We ran DFT-r2SCAN on Co₆PtNi (P6̄m2) and found that its a is 5.086 Å, its c-axis lattice parameter is 4.057 Å, its mass per unit volume is 11.10 g/cm^3 and its avg. NN distance r_NN is 2.461 Å.
When rock-salt hafnium(III) nitride (-3% [001] uniaxial strain) is calculated with DFT-PBEsol, the computed band-gap energy is 0.00 eV. When unstrained HfN (Fm-3m) is measured, the band gap is 0 eV (a metal, no gap).
When Pt (Fm-3m) is calculated with DFT-PBEsol, the volume per atom is 15.0 Å³ per atom. In the lab, it shows a volume of 15.08 Å³/atom (diffraction).
We ran DFT-PBEsol on D022 tantalum trialuminide (I4/mmm) and found that its DOS near E_F (about ±0.2 eV) is 0.157 states/eV per atom and its mean Fermi speed is 3.429 10⁵ m/s.
When InGaN₂ (P4/mmm) is calculated with PW91 (remark: doubtful), the DOS near E_F (about ±0.2 eV) is 0.122 states/eV per atom.
When Sn₂GeSi₅ (Pm) (under biaxial strain of +3% in the (100) plane) is calculated with DFT-PBEsol, the elastic strain energy is 19.43 meV per atom and the avg. in-plane stress (+ = tension) is 4.072 GPa.
When InGaAlP3 (P3m1) is calculated with GFN1-xTB (tight binding) (remark: without LO-TO splitting), the maximum zone-center phonon frequency (no LO-TO splitting) is 388 cm⁻¹.
We ran DFT-PBEsol on AgCuS (copper silver sulfide) (Cmcm) ((100)-plane biaxial strain: +2.25%, cell clamped out of plane) and found that its avg. NN distance r_NN is 2.314 Å, its minimum first-shell coordination distance d_min of Ag is 2.412 Å and its maximum first-shell bond length around silver is 2.412 Å.
We ran MACE-MPA-0 (machine-learned potential) on TiSnSe₄ (I4̄m2) and found that its lowest zone-centre optic mode frequency (negative when imaginary) is -93.72 cm⁻¹.
We ran DFT-PBE on rhombohedral elemental bismuth (R3̄m) and found that its ω_max(Γ) of the simulation cell is 100.6 cm⁻¹.
We ran HSE06@PBE on SrCaC₂O₆ (Pmc2₁) and found that its computed minimum direct energy gap is 6.926 eV.
We ran DFT (LDA) on Ta₂VC₃ (I4/mmm) (under biaxial strain of -0.75% in the (001) plane) and found that its volume per atom is 10.0 Å³ per atom.